DFT results

| Crystal | Space group | Case | Method | Remark | Result | measured |
|---|---|---|---|---|---|---|
| Mg2ZnSb2 | P3m1 | - | HSE06 | - | calculated widest gap near the Fermi level 0.206 eV; calculated gap between filled and empty levels 0.206 eV | - |
| Sn4GeSi9 | Cm | neutral Sn vacancy (site 4 of 4), 42-atom cell | optPBE-vdW | doubtful: a label or description may not fit the structure that was computed | density of states within about 0.4 eV of the Fermi level 0.174 states/eV per atom | - |
| InGa6As6Sb | Cm, #8 | - | HSE06 | - | calculated widest gap near the Fermi level 0.287 eV; calculated gap between filled and empty levels 0.287 eV | - |
| InGaNSb(100) surface | Pmn2_1, #31 | thickness t = 5.7 Å | HISS | - | calculated smallest direct gap 1.683 eV | - |
| La4In2O(100) surface | I4/mmm, #139 | thickness t = 7.3 Å | MACE-MPA-0 (machine-learned potential) | - | surface energy 0.69 J/m² | - |
| Fe4Pd4Ni(110) surface | I4/mmm, #139 | thickness t = 11.4 Å | HSEsol | - | calculated band gap 0.00 eV | - |
| Nb4IrPd3Si4 | Pm, #6 | neutral V_{Si} defect (site 4 of 4), 24-atom simulation cell, with respect to the elemental phases | PBEsol | - | formation energy 3.22 eV | - |
| Nb2W2Mo3 | C2/m | (001) surface, 21.1 Å film | PBEsol | - | calculated band gap 0.00 eV | - |
| Zr4CoAg(101) surface | P4/mcc, #124 | thickness t = 8.3 Å | r²SCAN | - | work function 3.44 eV | - |
| Pb7S2Se3Te2 | P-1, #2 | Bi_{Se} defect (site 1 of 2), 1 in every 6 substituted | rev-vdW-DF2 | doubtful: it includes the strain energy of another functional's geometry | substitution energy 2.15 eV | - |
| ZrMoSi | Pnma | (010) surface, 7.0 Å film | PET-OMat-S (machine-learned potential) | - | surface energy 2.41 J/m² | - |
| CaV2O5 | Pmmn, #59 | - | PBEsol | - | lattice constant a 3.556 Å; lattice constant b 11.27 Å; lattice constant c 4.883 Å | a = 3.6 Å (X-ray diffraction, on the paper's own axes) |
| Sr3PtPd8 | C2/m, #12 | neutral Pt_{Pd} defect (6-fold site), 36 atoms per supercell | r²SCAN | - | mean outward shift of the defect site's first shell of neighbours -0.019 Å; largest shift of a host atom 0.055 Å | - |
| RuNiAl | Cmcm, #63 | - | PBEsol | - | density of states within about 0.2 eV of the Fermi level 0.910 states/eV per atom | - |
| K4SnPbSe2Te2 | Pm, #6 | - | PET-OMAD-S (machine-learned potential) | - | transverse speed of sound in a polycrystal 1.501 km/s; elastic Debye temperature 146.0 K | - |
| Ga6Te4SeS | - | neutral S_{Te} defect (site 4 of 4) in a sheet, 60 atoms per supercell | HSE06 | doubtful | ionization potential 5.82 eV | - |